Calculations on Ti$_{2}$MoGa [#123] with r²SCAN yield a mass density of 6.896 g/cm³, an average nearest-neighbour interatomic distance of 2.723 Å, a unit-cell edge length a of 3.248 Å, a lattice parameter c of 5.967 Å and an avg. NN distance at the Ga site (14 neighbors) of 2.937 Å. Calculations on tetragonal ordered In₀.₂₅Ga₀.₂₅Al₀.₅P [I4̄] with r²SCAN yield a mass density of 3.475 g/cm³, an average nearest-neighbour interatomic distance of 2.390 Å, a unit-cell edge length a of 5.573 Å, a lattice parameter c of 11.15 Å, a mean interatomic distance between indium and its 4 nearest neighbouring atoms of 2.535 Å and a mean interatomic distance between gallium and its 4 nearest neighbouring atoms of 2.381 Å. With r²SCAN, we obtain for Pt$_{5}$Cu [#123] a mass density of 19.58 g/cm³, an average nearest-neighbour interatomic distance of 2.699 Å, a unit-cell edge length a of 2.754 Å, a lattice parameter c of 11.62 Å and an avg. NN distance at the Pt site (12 neighbors) of 2.763 Å. Calculations on MgSc$_{2}$ZrN$_{4}$ [#121] with r²SCAN yield a mass density of 3.772 g/cm³, an average nearest-neighbour interatomic distance of 2.092 Å, a unit-cell edge length a of 4.861 Å, a lattice parameter c of 9.742 Å and an avg. NN distance at the Sc site (4 neighbors) of 2.106 Å. With r²SCAN, we obtain for LiCaZn$_{4}$Ga$_{2}$Al$_{2}$ [#21] a mass density of 4.582 g/cm³, an average nearest-neighbour interatomic distance of 2.618 Å, a unit-cell edge length b of 11.60 Å, a mean interatomic distance between calcium and its 16 nearest neighbouring atoms of 3.279 Å and a mean interatomic distance between lithium and its 16 nearest neighbouring atoms of 3.286 Å. Calculations on MgLi$_{2}$SnSSe$_{3}$ [#8] with r²SCAN yield a mass density of 3.587 g/cm³, an average nearest-neighbour interatomic distance of 2.472 Å, a unit-cell edge length a of 8.136 Å, a unit-cell edge length b of 8.204 Å, a lattice parameter c of 7.159 Å and a conventional unit cell angle β of 124.4 degrees. Calculations on Si$_{5}$C [#156] with r²SCAN yield a mass density of 2.516 g/cm³, an average nearest-neighbour interatomic distance of 2.130 Å, a unit-cell edge length a of 3.597 Å, a lattice parameter c of 8.976 Å and an average distance from the Si site to its first coordination shell of 2.243 Å. Calculations on Ta$_{3}$Ni [#123] with r²SCAN yield a mass density of 15.46 g/cm³, an average nearest-neighbour interatomic distance of 2.739 Å, a unit-cell edge length a of 3.240 Å, a lattice parameter c of 6.153 Å and an avg. NN distance at the Ni site (14 neighbors) of 2.918 Å. With r²SCAN, we obtain for TaGeAs [I4mm] a mass density of 11.15 g/cm³, an average nearest-neighbour interatomic distance of 2.734 Å, a unit-cell edge length a of 3.396 Å, a lattice parameter c of 8.482 Å and an avg. NN distance at the Ta site (10 neighbors) of 2.785 Å. Calculations on Y$_{2}$SbSe [#166] with GGA-PBEsol yield a mass density of 6.091 g/cm³, an average nearest-neighbour interatomic distance of 2.931 Å, a unit-cell edge length a of 4.183 Å, a lattice parameter c of 20.43 Å and an avg. NN distance at the Y site (6 neighbors) of 2.956 Å. With r²SCAN, we obtain for orthorhombic Cd$_{2}$SnO$_{4}$ a mass density of 7.621 g/cm³, an average nearest-neighbour interatomic distance of 2.129 Å, a unit-cell edge length a of 5.587 Å, a unit-cell edge length b of 9.934 Å, a lattice parameter c of 3.200 Å and a mean interatomic distance between cadmium and its 7 nearest neighbouring atoms of 2.434 Å. Measurements on Cd2SnO4 (Pbam) find a = 5.546, b = 9.888, c = 3.193 Å (diffraction, on the paper's own axes). Calculations on ScHfTi$_{2}$P$_{2}$ [#107] with r²SCAN yield a mass density of 6.488 g/cm³, an average nearest-neighbour interatomic distance of 2.645 Å, a unit-cell edge length a of 3.689 Å, a lattice parameter c of 14.34 Å and an avg. NN distance at the Hf site (5 neighbors) of 2.706 Å. With r²SCAN, we obtain for Ba3Hf2SnO9 [P-3m1] a mass density of 7.930 g/cm³, an average nearest-neighbour interatomic distance of 2.249 Å, a unit-cell edge length a of 5.884 Å, a lattice parameter c of 7.206 Å and an avg. NN distance at the Hf site (6 neighbors) of 2.084 Å. With r²SCAN, we obtain for Ca2Ge [Fm-3m] (-0.75% biaxial strain in the (001) plane) a mass density of 2.776 g/cm³, an average nearest-neighbour interatomic distance of 3.096 Å, a minimum distance from Ge to its nearest neighbors of 3.096 Å, a maximum first-shell Ge–neighbour separation r$_{max}$ of 3.096 Å and a relative change in the (001) interplanar spacing of 0.238 %. With HSE, we obtain for PbMgC2O6 [R-3] a mass density of 4.959 g/cm³, an average nearest-neighbour interatomic distance of 1.492 Å, a unit-cell edge length a of 4.931 Å, a lattice parameter c of 16.77 Å and an avg. NN distance at the Pb site (6 neighbors) of 2.599 Å. With r²SCAN, we obtain for Nb$_{4}$InC$_{2}$S [#187] a mass density of 7.600 g/cm³, an average nearest-neighbour interatomic distance of 2.349 Å, a unit-cell edge length a of 3.252 Å, a lattice parameter c of 12.95 Å and an avg. NN distance at the S site (6 neighbors) of 2.589 Å. With r²SCAN, we obtain for orthorhombic ZrHfNiSi₃ [#38] a mass density of 7.035 g/cm³, an average nearest-neighbour interatomic distance of 2.543 Å, a unit-cell edge length a of 3.651 Å, a unit-cell edge length b of 3.746 Å, a lattice parameter c of 14.24 Å and an avg. NN distance at the Hf site (10 neighbors) of 2.738 Å. Calculations on Pt$_{3}$Zn$_{2}$Sb [#164] with r²SCAN yield a mass density of 14.17 g/cm³, an average nearest-neighbour interatomic distance of 2.635 Å, a unit-cell edge length a of 4.233 Å, a lattice parameter c of 6.327 Å and an average distance from the Pt site to its first coordination shell of 2.974 Å. Calculations on LuAg$_{2}$Al [#225] with r²SCAN yield a mass density of 9.236 g/cm³, an average nearest-neighbour interatomic distance of 2.900 Å, a unit-cell edge length a of 6.697 Å and an avg. NN distance at the Lu site (8 neighbors) of 2.900 Å. Calculations on HgCd$_{3}$Se$_{4}$ [#215] with HSE yield a mass density of 6.088 g/cm³, an average nearest-neighbour interatomic distance of 2.662 Å, a unit-cell edge length a of 6.152 Å and an avg. NN distance at the Cd site (4 neighbors) of 2.660 Å. With GGA-PBEsol, we obtain for AgInRuH$_{6}$ [#149] a mass density of 6.200 g/cm³, an average nearest-neighbour interatomic distance of 1.787 Å, a unit-cell edge length a of 4.665 Å, a lattice parameter c of 4.687 Å and an avg. NN distance at the Ag site (6 neighbors) of 1.981 Å. With r²SCAN, we obtain for Ti2CoH2 [I4/mmm] a mass density of 5.414 g/cm³, an average nearest-neighbour interatomic distance of 2.048 Å, a unit-cell edge length a of 2.968 Å, a lattice parameter c of 10.91 Å and an avg. NN distance at the Co site (8 neighbors) of 2.593 Å. With r²SCAN, we obtain for YZrZnCd [#139] a mass density of 6.732 g/cm³, an average nearest-neighbour interatomic distance of 3.010 Å, a unit-cell edge length a of 4.986 Å, a lattice parameter c of 14.21 Å, a mean interatomic distance between zinc and its 9 nearest neighbouring atoms of 3.084 Å and a mean interatomic distance between cadmium and its 9 nearest neighbouring atoms of 3.082 Å. With GGA-PBEsol, we obtain for Zr$_{4}$SiC$_{2}$Sb [#187] a mass density of 6.737 g/cm³, an average nearest-neighbour interatomic distance of 2.453 Å, a unit-cell edge length a of 3.336 Å, a lattice parameter c of 13.78 Å and an avg. NN distance at the Si site (12 neighbors) of 3.081 Å.